Simulation summary

Compound  Symmetry  Case  Functional  Remark  Result  experiment
Rh4AuMg3  Cmmm  -  r2SCAN meta-GGA  -  ρ$_{calc}$ 9.462 g/cm³; average nearest-neighbor distance 2.667 Å  -
Zn$_{3}$SeTe$_{2}$  C2/c, no. 15  -  r2SCAN meta-GGA  -  ρ$_{calc}$ 6.499 g/cm³; average nearest-neighbor distance 2.675 Å; a 6.885 Å; cell length b 12.25 Å; c-axis lattice parameter 6.848 Å; β (conventional cell) 110.2 deg  -
Ir3Ni3Ge2Si2  Cm  -  r2SCAN meta-GGA  -  ρ$_{calc}$ 11.36 g/cm³; average nearest-neighbor distance 2.376 Å; a 12.26 Å; cell length b 3.870 Å; c-axis lattice parameter 7.056 Å; β (conventional cell) 123.6 deg  -
Zr2MoGe2Si4  C222  -  r2SCAN meta-GGA  -  ρ$_{calc}$ 6.208 g/cm³; average nearest-neighbor distance 2.644 Å; a 4.895 Å; cell length b 8.682 Å; c-axis lattice parameter 6.747 Å; mean Zr-site bond distance (CN = 10) 2.803 Å  -
V10Os  C2/m  -  r2SCAN meta-GGA  -  ρ$_{calc}$ 7.975 g/cm³; average nearest-neighbor distance 2.540 Å; a 12.24 Å; cell length b 4.241 Å; c-axis lattice parameter 6.459 Å; β (conventional cell) 119.7 deg  -
Bi$_{3}$SbTe$_{6}$  R-3m, no. 166  R-3m order with 0% unlike pairs  r²SCAN+rVV10  -  ρ$_{calc}$ 7.274 g/cm³; average nearest-neighbor distance 3.088 Å; a 4.370 Å; c-axis lattice parameter 125.4 Å  -
ScPO4  P6222  -  HSE06 hybrid DFT  -  ρ$_{calc}$ 2.180 g/cm³; average nearest-neighbor distance 1.598 Å; a 5.493 Å; c-axis lattice parameter 12.24 Å; mean Sc-site bond distance (CN = 4) 1.959 Å  ScPO4 (tetragonal, I41/amd): density 3.7 g/cm³
PtNi$_{5}$  P-62m, no. 189  -  DFT (PBEsol)  -  ρ$_{calc}$ 11.99 g/cm³; average nearest-neighbor distance 2.497 Å; a 4.360 Å; c-axis lattice parameter 4.112 Å; mean Pt-site bond distance (CN = 12) 2.529 Å  -
MgGa$_{2}$SiAs$_{4}$  C2, no. 5  -  HSE06 hybrid DFT  -  ρ$_{calc}$ 4.411 g/cm³; average nearest-neighbor distance 2.422 Å  -
Y5AuIn4  P4/mmm  -  r2SCAN meta-GGA  -  ρ$_{calc}$ 7.077 g/cm³; average nearest-neighbor distance 3.216 Å; a 3.579 Å; c-axis lattice parameter 20.16 Å; mean Au-site bond distance (CN = 8) 3.083 Å  -
Ru$_{2}$Pt$_{4}$CoCu  C222, no. 21  -  DFT (PBEsol)  -  ρ$_{calc}$ 16.83 g/cm³; average nearest-neighbor distance 2.663 Å; a 5.374 Å; cell length b 7.533 Å; c-axis lattice parameter 5.387 Å; mean Pt-site bond distance (CN = 12) 2.681 Å  -
RuCo$_{3}$Ni$_{2}$  Amm2, no. 38  -  DFT (PBEsol)  -  ρ$_{calc}$ 10.03 g/cm³; average nearest-neighbor distance 2.460 Å; a 4.011 Å; cell length b 2.512 Å; c-axis lattice parameter 12.99 Å; mean Ru-site bond distance (CN = 12) 2.505 Å  -
Au$_{5}$NiBi  P4/mmm, no. 123  -  r2SCAN meta-GGA  -  ρ$_{calc}$ 15.35 g/cm³; average nearest-neighbor distance 2.844 Å; a 3.978 Å; c-axis lattice parameter 8.563 Å; mean Bi-site bond distance (CN = 8) 3.028 Å  -
MnPb$_{3}$S$_{2}$Te$_{2}$  R-3m, no. 166  -  r2SCAN meta-GGA  -  ρ$_{calc}$ 7.396 g/cm³; average nearest-neighbor distance 2.993 Å; a 4.266 Å; c-axis lattice parameter 42.56 Å; mean Pb-site bond distance (CN = 6) 3.137 Å  -
Cs$_{2}$CdTiO$_{4}$  I-4, no. 82  -  r2SCAN meta-GGA  -  ρ$_{calc}$ 5.003 g/cm³; average nearest-neighbor distance 2.184 Å; a 6.247 Å; c-axis lattice parameter 8.338 Å; mean Cs-site bond distance (CN = 4) 3.093 Å  -
Ti3S3Se2Te  P3m1  -  rev-vdW-DF2  -  ρ$_{calc}$ 4.571 g/cm³; average nearest-neighbor distance 2.523 Å; a 3.433 Å; c-axis lattice parameter 18.70 Å; mean Ti-site bond distance (CN = 6) 2.548 Å  -
FeCoPt2Ni4  P-4m2  -  r2SCAN meta-GGA  -  ρ$_{calc}$ 12.66 g/cm³; average nearest-neighbor distance 2.560 Å; a 3.677 Å; c-axis lattice parameter 14.36 Å; mean Co-site bond distance (CN = 12) 2.572 Å  -
CrMn2Br6  C2/m  -  r²SCAN+rVV10  -  ρ$_{calc}$ 4.455 g/cm³; average nearest-neighbor distance 2.635 Å; a 6.767 Å; cell length b 3.761 Å; c-axis lattice parameter 18.80 Å; β (conventional cell) 92.05 deg  -
TiGeSi$_{2}$O$_{8}$  P3, no. 143  -  r2SCAN meta-GGA  -  ρ$_{calc}$ 2.382 g/cm³; average nearest-neighbor distance 1.640 Å; a 5.206 Å; c-axis lattice parameter 9.049 Å; mean Ti-site bond distance (CN = 4) 1.803 Å  -
La$_{3}$Zn$_{4}$Sn$_{2}$  C2/m, no. 12  -  r2SCAN meta-GGA  -  ρ$_{calc}$ 6.659 g/cm³; average nearest-neighbor distance 2.797 Å; a 11.68 Å; cell length b 4.562 Å; c-axis lattice parameter 8.917 Å; β (conventional cell) 105.9 deg  -
Sc$_{4}$BiTeSeS  P2/m, no. 10  -  r2SCAN meta-GGA  -  ρ$_{calc}$ 5.808 g/cm³; average nearest-neighbor distance 2.718 Å; a 6.866 Å; cell length b 3.944 Å; c-axis lattice parameter 7.004 Å; β (conventional cell) 109.0 deg  -
FeCu$_{3}$C$_{6}$N$_{6}$  P-31m, no. 162  -1.5% biaxial strain in the (11-20) plane  DFT (PBEsol)  -  ρ$_{calc}$ 2.550 g/cm³; average nearest-neighbor distance 1.330 Å; shortest Fe–neighbor distance in the first coordination shell 1.856 Å; longest center-to-vertex distance in the Fe coordination polyhedron 1.857 Å  -
TlCdF$_{3}$ fluoroperovskite  Pm-3m, no. 221  -  HSE06 hybrid DFT  doubtful: two programs disagree under PBEsol  ρ$_{calc}$ 6.999 g/cm³; average nearest-neighbor distance 2.414 Å; a 4.459 Å; mean Cd-site bond distance (CN = 6) 2.230 Å  density 7.309 g/cm³ (perovskite (cubic), 298 K, X-ray), a = 4.4 Å (compiled experimental lattice constant)
CH$_{4}$  I-43m, no. 217  -  HSE06+D3  -  ρ$_{calc}$ 0.568 g/cm³; average nearest-neighbor distance 1.089 Å  -
C$_{14}$H$_{4}$Se$_{12}$  P-1, no. 2  -  r²SCAN+D3(BJ)  -  ρ$_{calc}$ 3.600 g/cm³; average nearest-neighbor distance 1.494 Å; a 6.446 Å; cell length b 6.580 Å; c-axis lattice parameter 12.86 Å; mean Se-site bond distance (CN = 2) 1.901 Å  -
CoNiRhSe$_{4}$  Cm, no. 8  -  r2SCAN meta-GGA  doubtful: the cells may be in different spin or electronic states, so their differences needn't come from the stated change  ρ$_{calc}$ 7.467 g/cm³; average nearest-neighbor distance 2.406 Å; mean Ni-site bond distance (CN = 9) 2.706 Å  -
hcp Ta  P6$_{3}$/mmc, no. 194  -  r2SCAN meta-GGA  -  ρ$_{calc}$ 16.25 g/cm³; average nearest-neighbor distance 2.891 Å; a 2.891 Å; c-axis lattice parameter 5.109 Å; shortest Ta–X distance (X any atom) 2.891 Å  Ta (bcc, Im-3m): density 16.65 g/cm³
Mg$_{2}$Cd$_{3}$S$_{2}$Te$_{3}$  R3m, no. 160  -  r2SCAN meta-GGA  -  ρ$_{calc}$ 4.561 g/cm³; average nearest-neighbor distance 2.647 Å; a 4.398 Å; c-axis lattice parameter 54.28 Å; mean Cd-site bond distance (CN = 4) 2.712 Å  -
SrCu2Se2  C2/c  -  DFT (PBEsol)  -  ρ$_{calc}$ 5.556 g/cm³; average nearest-neighbor distance 2.471 Å; a 4.545 Å; cell length b 15.95 Å; c-axis lattice parameter 6.271 Å; β (conventional cell) 101.5 deg  -
Nb$_{3}$W$_{4}$Mo  I4/mmm, no. 139  I4/mmm order with 50% unlike pairs  r2SCAN meta-GGA  -  ρ$_{calc}$ 13.92 g/cm³; average nearest-neighbor distance 2.773 Å; a 4.536 Å; c-axis lattice parameter 25.74 Å  -
KSiN$_{5}$O$_{2}$  P2$_{1}$/c, no. 14  -  DFT (PBEsol)  -  ρ$_{calc}$ 1.974 g/cm³; average nearest-neighbor distance 1.497 Å; a 4.346 Å; cell length b 14.37 Å; c-axis lattice parameter 9.124 Å; β (conventional cell) 92.82 deg  -
ordered ScP$_{0.2}$As$_{0.8}$  Immm, no. 71  -  r2SCAN meta-GGA  -  ρ$_{calc}$ 4.556 g/cm³; average nearest-neighbor distance 2.712 Å; a 3.851 Å; cell length b 5.452 Å; c-axis lattice parameter 19.29 Å; mean Sc-site bond distance (CN = 6) 2.726 Å  -